{"formula": "TaW2Al5", "sg": "#123", "xc": "TPSS", "reflectance R at λ = 589 nm [%]": 56.37, "n at 589 nm": 4.046, "589 nm extinction coefficient": 3.410, "n at 193 nm": 2.068, "193 nm extinction coefficient": 2.784}
{"formula": "NaPb2Fe2N3", "sg": "#15", "xc": "PBEsol+DMFT", "largest lasting magnetic moment of any d shell in the paramagnetic regime [Bohr magnetons]": 0.300, "highest instantaneous on-site magnetic moment of the d electrons [Bohr magnetons]": 1.835, "quasiparticle mass enhancement": 1.337}
{"formula": "Rh4AgCu", "sg": "#38", "xc": "r2SCAN", "ρ [g cm⁻³]": 11.51, "⟨d_NN⟩ [Å]": 2.628, "cell parameter a [Å]": 4.430, "unit-cell edge length b [Å]": 8.017, "unit-cell edge length c [Å]": 4.736, "average Rh-site bond length (12 nearest neighbors) [Å]": 2.706}
{"formula": "full-Heusler FeCo2Ga", "xc": "HISS", "magnetization M [μB per atom]": 1.65, "experiment": "saturation moment per atom 1.26 μB"}
{"formula": "Ca6In2O", "sg": "#225", "xc": "SevenNet-l3i5 (machine-learned potential)", "cell volume per atom [Å³ per atom]": 27.4}
{"formula": "La2FeIr4Ga3", "sg": "#115", "xc": "HSE06", "remark": "not the ground state", "ΔH_f [eV per atom]": -0.75}
{"formula": "Y3ScO6", "sg": "R3", "case": "+1.6% uniaxial strain along [0001], other dimensions held", "xc": "AK13", "remark": "doubtful", "harmonic mean of the directional hole effective masses [mₑ]": 2.827}
{"formula": "PdAu2Sn4", "sg": "R-3m", "case": "on the lattice of PdCu2Sn4", "xc": "PBEsol", "near-Fermi-level density of states (DOS, window half-width ≈ 0.2 eV) [states/eV per atom]": 0.373}
{"formula": "C10H8As3O6Ta", "sg": "#5", "xc": "r2SCAN+D3(BJ)", "calculated lowest direct band-gap energy E_dir [eV]": 1.869}
{"formula": "IrAl3", "sg": "#194", "xc": "HSE03", "calculated E_gap [eV]": 0.00}
{"formula": "NbCo", "sg": "#51", "xc": "PBEsol", "near-Fermi-level density of states (DOS, window half-width ≈ 0.2 eV) [states/eV per atom]": 1.070, "average Fermi velocity [10⁵ m/s]": 3.204}
{"formula": "MgCdZn4Se6", "sg": "P3m1", "xc": "r2SCAN", "frequency of the lowest Γ-point optical mode (negative values denote imaginary frequencies) [cm⁻¹]": 27.35}